ZnGa4As4S (R3m, rhombohedral)
functional: SCAN0
computed smallest direct gap: 2.237 eV

ZrCu2Ni2Ga (Imm2), -1% biaxial strain in the (001) plane
functional: PET-OMat-S (machine-learned potential)
E(ε) − E(0): 1.406 meV atom⁻¹
mean in-plane stress (negative in compression): -1.723 GPa

MgGa2PbN4 (Pmm2, orthorhombic)
functional: TASK
conduction-band effective mass: 0.15 m0

TaZnGaMg (I-4m2, tetragonal)
functional: HISS
lowest Γ-point phonon frequency excluding acoustic modes (imaginary reported as negative): 118.3 1/cm

La2Rh (R-3m), -1.6% biaxial strain in the (0001) plane
functional: r²SCAN
D(E) averaged from about 0.2 eV below to about 0.2 eV above EF: 1.014 states/eV per atom
average vF: 3.584 10⁵ m/s
E(ε) − E(0): 2.169 meV atom⁻¹
mean in-plane stress (negative in compression): -0.835 GPa

InCuHfSe3 (Cmcm, orthorhombic)
functional: GGA-PBEsol
θD from elastic constants: 218.9 K

Ni3Sb (P63/mmc, hexagonal)
functional: LDA
E_f: -0.19 eV atom⁻¹
measured: Ni3Sb (δ, Pmmn): formation enthalpy = -75.3 kJ/mol

Mg6GeO8 (Fm-3m, cubic)
functional: GGA-PBEsol
total (electronic + ionic) dielectric constant: 9.0

Pd3Ni3GeSi2 (P-6)
functional: LAK
E_f: -0.45 eV atom⁻¹

Y2ZrN3 (P-3m1, trigonal)
functional: r²SCAN
cell length a: 3.367 angstrom
lattice parameter c: 8.319 angstrom
crystallographic density Dx: 6.325 g/cm^3
average nearest-neighbour interatomic distance: 2.358 angstrom

LaNi3Cu2 (Cmmm, orthorhombic)
functional: GGA-PBEsol
computed energy gap: 0.00 eV
measured: LaNi3Cu2 (Haucke compound, P6/mmm): band gap = 0 eV (a metal, no gap)

In4N2PSb (P3m1, trigonal)
functional: GGA-PBEsol
remark: without LO-TO splitting
maximum zone-center phonon frequency (no LO-TO splitting): 484 1/cm

rhombohedral LaAlO3
functional: r2SCAN+D4
computed smallest direct gap: 4.459 eV
measured: band gap = 5.6 eV (perovskite)

Mg2Zn2S3Se (Pm), -0.8% uniaxial strain along [010]
functional: GGA-PBEsol
E(ε) − E(0): 0.291 meV atom⁻¹
uniaxial stress (tension positive): -0.540 GPa

SrMg3La2 (P4/mmm, tetragonal)
functional: HSE06
D(E) averaged from about 0.2 eV below to about 0.2 eV above EF: 0.767 states/eV per atom

Ca2MnO3 (Immm, orthorhombic)
functional: GGA-PBEsol
volume per atom: 12.4 Å^3/atom

Ti2Mo2S5Te3 (P3m1)
functional: HSE06+D3(BJ)
bulk modulus K: 54 GPa

LuInAl2O6 (P-3m1, trigonal)
functional: r2SCAN+rVV10
harmonic mean of the directional hole effective masses: 1.837 m0

Sr2MgAu (R3m, rhombohedral)
functional: MS-B86bl
E_f: -0.41 eV atom⁻¹

Hf2RhAl3 (R-3m, rhombohedral)
functional: HSE06
D(E) averaged from about 0.2 eV below to about 0.2 eV above EF: 0.526 states/eV per atom

ordered In0.25Ga0.5Al0.25 (R-3m, rhombohedral)
functional: r²SCAN
ρλ figure of merit for basal-plane transport: 6.575 10⁻¹⁶ Ω m²
c-axis resistivity scaling figure of merit (ρ0λ): 6.385 10⁻¹⁶ Ω m²

Fe8Ga (I4/mmm, tetragonal)
functional: r²SCAN
volume per atom: 12.0 Å^3/atom

Ta2GaC MAX phase (P63/mmc, hexagonal)
functional: GGA-PBEsol
E_f: -0.59 eV atom⁻¹

wurtzite GaAs, (11-20) plane strained biaxially by +3%
functional: LDA
E(ε) − E(0): 19.03 meV atom⁻¹
mean in-plane stress (negative in compression): 4.369 GPa

TiNiGe (Pnma, orthorhombic), (001) plane strained biaxially by +1.5%
functional: GGA-PBEsol
lowest Γ-point phonon frequency excluding acoustic modes (imaginary reported as negative): 106.8 1/cm

Sc2CuAgSn2S6 (Cm, monoclinic)
functional: GGA-PBEsol
lowest Γ-point phonon frequency excluding acoustic modes (imaginary reported as negative): 28.75 1/cm

Li2GaF5 (P4/mmm)
functional: PET-MAD-S 1.6 (machine-learned potential)
lowest Γ-point phonon frequency excluding acoustic modes (imaginary reported as negative): -283.4 1/cm

BaIrPdO6 (P312, trigonal), under biaxial strain of -2.4% in the (0001) plane, other dimensions fixed
functional: r²SCAN
magnetization M: 0.33 μ_B/atom

Ni3AgN (Pm-3m), -1.5% biaxial strain in the (001) plane
functional: PET-OMat-S (machine-learned potential)
remark: without LO-TO splitting
maximum zone-center phonon frequency (no LO-TO splitting): 533 1/cm

Rb2AcLaSe4 (P2/m, monoclinic)
functional: GGA-PBEsol
total (electronic + ionic) dielectric constant: 12.3

Ta2NbSn3Se6 (P-62m)
functional: HSE12s
max. Γ phonon freq. (computed cell): 315.5 1/cm

T-YNbO4, +1.5% axial strain along [001] at fixed cross-section
functional: BLYP
computed energy gap: 3.82 eV
measured: unstrained YNbO4 (monoclinic fergusonite, C2/c): band gap = 4.55 eV (powder, UV-vis diffuse reflectance)